Simulation summary

According to DD-r²SCANH, MgZn$_{2}$Te$_{3}$ in Imm2 has a calculated E$_{g}$ (direct) of 2.892 eV.

According to DFT (r2SCAN), SrSiO3 in Pm-3m has a mean atomic volume of 10 Å3/atom. When SrSiO3 (C2/c) is measured, the volume is 14.87 Å³/atom (293 K, diffraction).

At the DFT (PBEsol) level, MgCo$_{2}$B$_{2}$ in I4/mmm shows a mean atomic volume of 10 Å3/atom.

According to AM05, V$_{3}$Zn in P4/mmm (remark: without LO-TO splitting) has a top zone-centre optical mode of 313 cm-1.

According to DFT (PBEsol), chalcopyrite-ordered In$_{0.5}$Ga$_{0.5}$As (remark: without LO-TO splitting) has a top zone-centre optical mode of 255 cm-1.

According to BEEF-vdW, PdNiSi in P4/nmm has a ΔE$_{f}$ of -0.6 eV atom⁻¹.

According to DFT (PBEsol), SrAu$_{2}$Ga in R$\bar{3}$m has a lowest optical phonon frequency at Γ (imaginary shown as negative) of 60.43 cm-1.

According to DFT (PBEsol), CaZnSn in C2/m has a compression modulus of 51 GPa.

According to hybrid DFT (HSE06), Ga$_{2}$SnTe in I$\bar{4}$2d has a calculated E$_{g}$ (direct) of 0.560 eV and a hole eff. mass (directional harmonic avg.) of 0.094 m₀.

At the r²SCAN+SOC level, Au$_{3}$Ag in Pmm2 shows a N(E) within ~0.4 eV of E$_{F}$ of 0.265 states/eV per atom.

According to DFT (LDA), NaAgMgSiTe$_{4}$ in I$\bar{4}$ has a hole eff. mass (directional harmonic avg.) of 0.608 m₀.

According to r²SCAN+SOC, HfW2NbSi4 in Pm has a ΔE$_{f}$ of -0.3 eV atom⁻¹.